Task: estimate the PBEsol result for Cs2CN2 (No. 12).
Answer: mean atomic volume 23.3 Å3/atom

Task: estimate the r²SCAN+rVV10 result for Zr2SnPtS8 (No. 156).
Answer: mh* (harmonic average over directions) 1.980 m_0

Task: estimate the HSE06 result for Pt3Cd (R-3m).
Answer: mean atomic volume 16.0 Å3/atom

Q: What does SevenNet-0 (machine-learned potential) give for AgBiO3 (C2/m)?
A: The highest phonon frequency at q = 0 for the cell used in the calculation is 482.9 cm⁻¹.

Q: What does MACE-MPA-0 (machine-learned potential) give for Pd5SnGe (P4/mmm)?
A: The isotropic shear modulus μ (Hill approximation) is 47.79 GPa, the aggregate Young's modulus Y (VRH) is 128.2 GPa, the c11 is 181.7 GPa, the c12 is 111.7 GPa, the c13 is 111.0 GPa and the c33 is 177.8 GPa.

Q: What does r²SCAN+SOC give for Ba3Zn3SbAs2H3 (No. 146)?
A: The heat of formation is -0.85 eV/atom.

Q: What does HSE06 give for GaAl2N3 (P63mc) (+1% biaxial strain in the (0001) plane, other dimensions held)?
A: The calculated band gap is 4.46 eV.
Experimentally, GaAl2N3 (alloy, P63mc) has a band gap of 4.87 eV (film, optical transmittance and reflectance).

Task: estimate the PBEsol result for CaGaInS4 (No. 125).
Answer: c13 17.46 GPa, c33 130.5 GPa, c44 16.13 GPa, isotropic Poisson ratio (VRH) 0.283, polycrystalline P-wave velocity 4.264 km/s and vt (polycrystal) 2.347 km/s

Q: What does LAK give for purple plague (AuAl2) (Fm-3m)?
A: The density of states within about 0.4 eV of the Fermi energy is 0.325 states/eV per atom.

Q: What does PBEsol give for beta-trisilicon tetranitride (uniaxial strain ε = +1% along [0001])?
A: The calculated lowest direct bandgap is 4.252 eV.
In experiments on unstrained Si3N4 (cubic spinel, Fd-3m), the band gap is 4.8 eV (powder, soft X-ray absorption and emission spectroscopy).

Q: What does HSE06 give for silver indium ditelluride (No. 122) ((100)-plane biaxial strain: -2.4%)?
A: The calculated lowest direct bandgap is 0.989 eV, the E_strain is 5.452 meV atom⁻¹ and the average in-plane stress (tensile positive) is -1.077 GPa.
Experiment gives unstrained AgInTe2 (I-42d) a smallest direct gap of 1.12 eV (300 K, absorption).

Task: estimate the PBEsol result for ordered ZnSe0.75Te0.25 (No. 25).
Answer: softest optical mode frequency at q = 0 (negative if unstable) 52.17 cm⁻¹, orientation-averaged phonon thermal conductivity at 300 K 12.22 W/(m·K) and direction-averaged lattice contribution to the thermal conductivity at 300 K with every element isotopically pure 12.68 W/(m·K)

Q: What does PET-OMat-S (machine-learned potential) give for Ta3AgAu2 (No. 12)?
A: The isotropic shear modulus μ (Hill approximation) is 66.68 GPa, the aggregate Young's modulus Y (VRH) is 178.3 GPa, the highest phonon frequency at q = 0 for the cell used in the calculation is 160.8 cm⁻¹, the formation energy referenced to the P4/mmm phases of TaAu and TaAg is -11.39 meV atom⁻¹, the isotropic Poisson ratio (VRH) is 0.337 and the polycrystalline P-wave velocity is 4.062 km/s.

Task: estimate the PBEsol result for ScCuOSe (P4/nmm) (remark: without LO-TO splitting).
Answer: highest-frequency Γ mode without LO–TO splitting 559 cm⁻¹

Task: estimate the PBEsol result for MgHf2B6 (No. 191).
Answer: heat of formation -0.74 eV/atom

Task: estimate the r2SCAN result for PbSnSSe (Cm).
Answer: heat of formation -0.56 eV/atom

Task: estimate the r2SCAN result for YZn5 (No. 191).
Answer: out-of-plane (c-axis) ρλ product 12.76 10⁻¹⁶ Ω m²

Task: estimate the WC result for WNi2 (No. 71).
Answer: density of states within about 0.2 eV of the Fermi energy 0.608 states/eV per atom and average Fermi velocity 4.121 10⁵ m/s

Q: What does PBEsol give for RbAgBr2 (No. 129) (in the CsAgBr2 lattice)?
A: The softest optical mode frequency at q = 0 (negative if unstable) is 23.04 cm⁻¹, the ε∞ (isotropic average) is 3.561, the n_avg (long-wavelength limit, mean over directions) is 1.887 and the birefringence n∥ − n⊥ relative to the optic axis is -0.097.

Q: What does MACE-MPA-0 (machine-learned potential) give for Ba2SrCu6Ga3 (C2/m)?
A: The mean atomic volume is 22.7 Å3/atom.

Q: What does MACE-MPA-0+D3(BJ) (machine-learned potential) give for K5AuO2Se (P4/mmm)?
A: The incompressibility is 27 GPa.

Q: What does HSE06 give for NiAs-type CoS (P63/mmc)?
A: The density of states within about 0.2 eV of the Fermi energy is 0.320 states/eV per atom and the average Fermi velocity is 5.064 10⁵ m/s.

Q: What does rVV10 give for Sn2TiS2Se4 (P3m1)?
A: The mean atomic volume is 24.6 Å3/atom.

Task: estimate the PBEsol result for Ti3Cu4 (I4/mmm) (-2% biaxial strain in the (001) plane).
Answer: density of states within about 0.2 eV of the Fermi energy 0.523 states/eV per atom, degree of spin polarisation around EF 0.99 %, maximum spin magnetic moment on a single atom 0.280 μ_B, E_strain 7.209 meV atom⁻¹ and average in-plane stress (tensile positive) -4.115 GPa
As measured, unstrained Ti3Cu4 (I4/mmm) has an ordered moment of 0.17 μB (single crystal, for Ti, 5 K, single-crystal neutron diffraction).

Task: estimate the r2SCAN result for ordered Si0.5Ge0.5O2 (No. 109).
Answer: softest optical mode frequency at q = 0 (negative if unstable) 199.3 cm⁻¹, orientation-averaged phonon thermal conductivity at 300 K 32.96 W/(m·K), phonon thermal conductivity perpendicular to the c-axis at 300 K 29.16 W/(m·K), lattice thermal conductivity κL along c at 300 K 40.56 W/(m·K) and direction-averaged lattice contribution to the thermal conductivity at 300 K with every element isotopically pure 34.20 W/(m·K)

Q: What does HISS+SOC give for Ti2SnS5Te (No. 1)?
A: The calculated lowest direct bandgap is 1.407 eV.

Q: What does r2SCAN give for ordered Hf0.5Zr0.5Re2 (No. 216)?
A: The heat of formation is -0.38 eV/atom.

Task: estimate the r²SCAN+D4 result for AuPS2 (No. 6) ((100)-plane biaxial strain: -1%).
Answer: calculated lowest direct bandgap 1.097 eV

Q: What does r²SCAN+D3(BJ) give for InGaS3 (No. 36) (uniaxial strain ε = -3% along [100])?
A: The softest optical mode frequency at q = 0 (negative if unstable) is 41.68 cm⁻¹.

Q: What does LDA give for Ni6InSb (No. 187)?
A: The mean atomic volume is 12.1 Å3/atom.

Task: estimate the LDA result for VPdNi2Ge2 (No. 99) (at p = 5 GPa).
Answer: mean atomic volume 12.6 Å3/atom

Q: What does PBEsol give for NbMoCN (No. 160)?
A: The softest optical mode frequency at q = 0 (negative if unstable) is 162.9 cm⁻¹.